DFT results

Th₂₁As₄O₃₆ (#174) by r2SCAN => magnetization M 0.00 μB per atom
orthorhombic chromium monoboride by r2SCAN => mean atomic volume 8.3 Å^3/atom [lab value: volume 8.50 Å³/atom (diffraction)]
AlN: AlN with 1 Ge, 1 O and 1 H added, and 1 Al and 2 N removed, structure 2b5d43 by our DFT code (PBEsol) => total energy change from the initial state -2.36 eV
Ba₄Bi₂O (#139) by r2SCAN+rVV10 => magnetization M 0.00 μB per atom
GeSi (0.65 µm, 1e15 cm⁻³ doping) by VASP (mBJ) (remark: an upper limit) => decimal logarithm of the current density due to tunnelling at breakdown -20 A/cm²
GaZrSe (#62), (100) slab by r2SCAN+rVV10 => surface energy 1.21 J/m^2
GaO(OH) (P212121) by r2SCAN => formation enthalpy -1.70 eV/atom [lab value: GaO(OH) (Pnma): formation enthalpy -705.1 kJ/mol (powder, from solubility measurements and heat-capacity entropy)]
LaTh₃N₅ (#156), N vacancy defect (VN) by r2SCAN, against HSE06's band edges => depth of the defect's deepest level from the nearer band edge 0.61 eV
CsRu₄As₃ (#123) by r2SCAN+rVV10 => formation enthalpy -0.23 eV/atom
BaCuSb (#194) by HSE06 => computed minimum direct energy gap 0.61 eV
rhodium germanide (RhGe) (#191), no spin by r2SCAN => volumetric mass density 8.83 g cm⁻³, atomisation energy per atom 5.02 eV/atom, density of states at the Fermi level 0.298 per eV per atom [lab value: RhGe (orthorhombic, Pnma): density 9.7 g/cm³]
Ba2CeO4 (Pbam) by r2SCAN => computed minimum direct energy gap 2.67 eV